Au in Fm-3m; RPBE; average volume per atom 18.8 Å3/atom [observed: volume = 16.88 Å³/atom (293 K, diffraction)]